cubic Rb<sub>2</sub>LiMnF<sub>6</sub> (space group Fm-3m, cubic) / PBEsol / density: 4.235 g/cm3 / average nearest-neighbor distance: 2.154 Å / a: 8.163 Å / average distance from the Rb site to its 12 nearest neighbors: 2.888 Å
orthorhombic TaVNbCN<sub>2</sub> (space group Amm2, orthorhombic), +1.5% biaxial strain in the (010) plane / PET-OMat-S (machine-learned potential) / elastic strain energy: 8.144 meV/atom / avg. in-plane stress (+ = tension): 7.742 GPa
rhombohedral Zr<sub>2</sub>NO (space group R-3m, rhombohedral), at 10 GPa / SevenNet-l3i5 (machine-learned potential) / volume: 11.8 Å³/atom
trigonal lanthanum oxyselenide (space group P-3m1, trigonal) / PBEsol / volume: 20.2 Å³/atom; vs observed: volume 20.44 Å³/atom (diffraction)